When MoReS4 in P-6m2 is calculated with rev-vdW-DF2, the crystallographic density D_x is 6.426 g cm⁻³, the mean NN distance is 2.408 Å, the unit-cell parameter a is 3.175 Å, the unit cell dimension c is 12.15 Å and the average nearest-neighbor distance at the 6-coordinate Mo site is 2.413 Å.
We ran GGA-PBE on BaCaZr2O6 in Fm-3m and found that its crystallographic density D_x is 5.148 g cm⁻³, its mean NN distance is 2.268 Å, its unit-cell parameter a is 8.379 Å and its average nearest-neighbor distance at the 6-coordinate Zr site is 2.095 Å.
When Cd8S5Se3 in P3m1 is calculated with GGA-PBEsol, the crystallographic density D_x is 5.187 g cm⁻³, the mean NN distance is 2.547 Å, the unit-cell parameter a is 4.186 Å, the unit cell dimension c is 27.35 Å and the average nearest-neighbor distance at the 4-coordinate Cd site is 2.565 Å.
We ran GGA-PBE on matlockite-type BaFI in P4/nmm and found that its crystallographic density D_x is 5.202 g cm⁻³, its mean NN distance is 3.009 Å, its unit-cell parameter a is 4.643 Å, its unit cell dimension c is 8.386 Å and its average nearest-neighbor distance at the 9-coordinate I site is 3.708 Å. Measurements on it find a = 4.654 Å. Measurements on BaFI (P4/nmm) find a density of 5.45 g/cm³ (Eu-doped).